Computed values

cerussite (PbCO$_{3}$), (011) slab by r2SCAN meta-GGA => surface formation energy 0.26 J/m2
Y$_{3}$InSe$_{6}$ (space group Pnnm, orthorhombic) by r2SCAN meta-GGA => enthalpy of formation -1.79 eV/atom
AlWO3(OH)3 (space group P63), scheme: MBD-FI, parts: layers by HSE06 without dispersion (on r²SCAN+rVV10's structures) => exfoliation energy per unit area from dispersion-uncorrected HSE06 44.1 meV Å⁻²
Sr$_{15}$GeO$_{16}$ (space group R3m, rhombohedral) by r2SCAN meta-GGA => net magnetic moment μ 0.00 μB per atom
C$_{2}$O$_{5}$F$_{2}$ (space group P4$_{1}$2$_{1}$2, tetragonal) by a fit to the RPA's screening (on r²SCAN's bands) => reciprocal screening length 1.43 Å⁻¹
CoNi2CuGa6 (space group P3m1), (01-13) surface, no spin by r2SCAN meta-GGA => surface formation energy 1.42 J/m2
orthorhombic Co2ZnB2(001) slab (space group Pmmn), slab: large by RPBE => adsorption energy of atomic carbon at the GGA-RPBE level 2.86 eV, adsorption energy of atomic oxygen at the GGA-RPBE level 0.25 eV, RPBE adsorption energy of C relative to that of O 2.61 eV
CsCu$_{3}$O$_{2}$ (space group P$\bar{3}$m1, trigonal) by r²SCAN+rVV10 => bulk modulus B$_{0}$ 24 GPa
Pd5Sb (space group C2/m) by r2SCAN meta-GGA => enthalpy of formation -0.32 eV/atom
CsCa$_{4}$Nb$_{5}$WO$_{20}$ (space group P$\bar{1}$, triclinic) by r2SCAN meta-GGA => V/N 15.1 Å3/atom
Ti$_{5}$Si (space group R32, rhombohedral) by r2SCAN meta-GGA => net magnetic moment μ 0.00 μB per atom
Zr$_{3}$TlC$_{2}$Sb (space group P3m1, trigonal) by r2SCAN meta-GGA => net magnetic moment μ 0.00 μB per atom
ordered CsSn$_{0.5}$Ge$_{0.5}$S$_{2}$ (space group P$\bar{1}$, triclinic) by r²SCAN+rVV10 => net magnetic moment μ 0.00 μB per atom
Zr$_{2}$V$_{2}$O (space group Fd$\bar{3}$m, cubic) by a learned potential, on slabs that it relaxed and DFT didn't => mean surface energy γ of the equilibrium morphology (slabs relaxed by ML force field, not by DFT) 2.29 J/m2, percentage area of the dominant form in the equilibrium habit, from slabs optimised with a machine-learned interatomic potential and not DFT 34 %, equilibrium morphology flatness from MLFF-optimised slabs without DFT re-optimisation 1, equilibrium morphology elongation (slabs optimised with an ML potential, not with DFT) 1, Wulff shape sphericity (MLIP-relaxed slabs, no DFT relaxation) 0.97
BaRuO$_{3}$ (space group P6$_{3}$/mmc, hexagonal), spin-paired calculation by r2SCAN meta-GGA => enthalpy of formation -1.99 eV/atom
Ti$_{10}$O$_{19}$(011) surface (space group P$\bar{1}$, triclinic) by r2SCAN meta-GGA => surface formation energy 1.13 J/m2
Ba$_{2}$Pt$_{2}$In (space group C2/c, monoclinic) by r2SCAN meta-GGA => enthalpy of formation -0.85 eV/atom
TaVO$_{5}$ (space group Pnma, orthorhombic) by r²SCANh => V/N 16.3 Å3/atom [expt.: volume 16.19 Å³/atom (diffraction)]
CsY$_{3}$Ru$_{8}$Ge$_{4}$Si$_{2}$As$_{2}$ (space group P4/mmm, tetragonal) by r2SCAN meta-GGA => bulk modulus B$_{0}$ 89 GPa
Co2Rh (space group I4/mmm) by r2SCAN meta-GGA => maximum magnetic moment on an individual atom 2.18 μB, saturation magnetization 1.61 T, abs((N_↑ − N_↓)/(N_↑ + N_↓)) at E$_{F}$ 71 %, energetic preference for ferromagnetism over the lowest-lying alternative ordering 132 meV per magnetic atom
Nb$_{6}$As$_{5}$S$_{4}$ (space group P$\bar{6}$2m, hexagonal) by B3LYP => calculated band gap 0.00 eV
Tl2Ga2Se3S (space group Fmm2) by r2SCAN meta-GGA => r2SCAN high-frequency relative permittivity 7.90
Be2SiC2 (space group P-4m2) by r²SCAN+rVV10 => calculated density 2.88 g/cm3, cohesive energy 5.67 eV/atom
YSn$_{4}$Te$_{2}$ (space group P$\bar{3}$m1, trigonal) by GGA-PBEsol => calculated band gap 0.00 eV
CuInI$_{2}$(312) surface (space group I$\bar{4}$2d, tetragonal) by r²SCAN+rVV10 => surface formation energy 0.19 J/m2
Sm$_{3}$Au$_{3}$Sb$_{4}$ (space group I$\bar{4}$3d, cubic) by r²SCAN+rVV10 => calculated density 10.32 g/cm3, energy relative to competing phases -59 meV/atom
RbBaBiTeO6 (space group F-43m) by r²SCAN+rVV10 => V/N 15.2 Å3/atom
(AsH$_{3}$)(As$_{4}$S$_{4}$) (space group P1, triclinic) by r²SCAN+rVV10 => bulk modulus B$_{0}$ 8 GPa
TiMoSb (space group I4/mmm, tetragonal) by r2SCAN meta-GGA => V/N 19.5 Å3/atom
AgSbS (space group Pnma, orthorhombic) by r²SCAN+rVV10 => net magnetic moment μ 0.00 μB per atom
Ba$_{16}$TiOsW$_{6}$O$_{40}$ (space group Cm, monoclinic) by r2SCAN meta-GGA => V/N 15.4 Å3/atom
AlVN$_{2}$ (space group P6$_{3}$/mmc, hexagonal) by DD-RSH-CAM => calculated band gap 1.18 eV